C₁₃H₁₀N₄O₅ (C2), at 1.5 GPa; HISS; calculated E_gap: 3.10 eV
Hf₃SSe₃Te₂ (Cm), +0.8% biaxial strain in the (100) plane; DFT-LDA; calculated E_gap: 0.00 eV
Fe14AlSn (Cmmm), -2% biaxial strain in the (010) plane; HSE06 hybrid DFT; calculated E_gap: 0.00 eV
IrRbCsCl₄Br₂ (I4̄m2); HSEsol (remark: doubtful: the run may have ended in a false, metastable or unconverged electronic or spin state); calculated E_gap: 0.00 eV
BiScS₃ (P1̄), P-1 order with 58% unlike pairs; HSE06 hybrid DFT; calculated E_gap: 2.21 eV
Cs4K2SbP (P-6m2), +2% uniaxial strain along [0001], other dimensions held; SCAN0; calculated E_gap: 1.38 eV
Sn₂HfS₆ (C2/m); HSE06+D3(BJ); calculated E_gap: 1.59 eV
Al₄Ga₂InSc₃As₁₀ (C2); HSE06 hybrid DFT; calculated E_gap: 1.72 eV
C12H8N2Te4 (P-1), at 1 GPa; DFT-LDA; calculated E_gap: 0.00 eV
V₂O₅ (Pnma); LC-ωPBE; calculated E_gap: 8.98 eV; vs measured: V2O5 (orthorhombic alpha-V2O5, Pmmn): optical gap = 2.47 eV (powder, UV-Vis absorption)
delafossite CoPdO₂ (R3̄m), -2% uniaxial strain along [0001]; DFT (PBEsol); calculated E_gap: 0.00 eV; vs measured: unstrained CoPdO2 (R-3m): band gap = 0 eV (a metal, no gap)
ordered P₄Se₀.₅S₂.₅ (C2/m); HSE06+D3(BJ); calculated E_gap: 0.00 eV
Zr2TiWSi4 (Pm), +2.25% biaxial strain in the (001) plane, other dimensions held; DFT (PBEsol); calculated E_gap: 0.00 eV
SnPSe (Pnna), -1% biaxial strain in the (001) plane; N12-SX; calculated E_gap: 2.05 eV
PtTi₃S₈ (R3̄m), at 4.5 GPa; TASK; calculated E_gap: 0.29 eV
Ni5CuGe2 (R-3m); HSE06 hybrid DFT; calculated E_gap: 0.00 eV
TiBrI₂ (Ama2), +1% uniaxial strain along [010]; r2SCAN+D3(BJ); calculated E_gap: 0.00 eV
SnCu₄Mg₃ (I4/mmm), on the lattice of Mg3Cu4Al; DFT-LDA; calculated E_gap: 0.00 eV
VMoSiC3 (P3m1); HSE12s; calculated E_gap: 0.00 eV
L12 Ni₃Si; DFT-LDA; calculated E_gap: 0.00 eV; vs measured: band gap = 0 eV (metallic, no gap)
Ta₃C₂ (Cmcm); HSE06 hybrid DFT; calculated E_gap: 0.00 eV
Ni₂Ru₅Si₄ (P3m1); PBEsol+DMFT; calculated E_gap: 0.00 eV
C₅H₅Cl₃Hf (P2₁/m), at 1.5 GPa; r2SCANh; calculated E_gap: 4.77 eV
Mg2Pb2SnSe5 (I4/mmm), at 8 GPa; MGGAC; calculated E_gap: 0.17 eV
Y₂BaN₂ (I4/mmm); r2SCAN meta-GGA; calculated E_gap: 0.00 eV
SnPb₂S₃ (Immm), started as Imm2; HISS; calculated E_gap: 0.53 eV
SnInS₃ (C2/m); HSE06+D3(BJ); calculated E_gap: 1.40 eV
NiIr₅Ge₄ (Pm); r2SCAN meta-GGA; calculated E_gap: 0.00 eV
Ga₂Cu₂AgAu₂ (C2/m); DFT-LDA; calculated E_gap: 0.00 eV
Al₂Ti (Cmmm), at 3 GPa; r2SCAN meta-GGA; calculated E_gap: 0.00 eV
CuGaSnSe4 (I-4), -1% biaxial strain in the (001) plane; HSE06 hybrid DFT; calculated E_gap: 1.57 eV; vs measured: unstrained CuGaSnSe4 (tetragonal): band gap = 1.42 eV
PtNiNb₂ (Pmm2), at 2 GPa; HSE06 hybrid DFT; calculated E_gap: 0.00 eV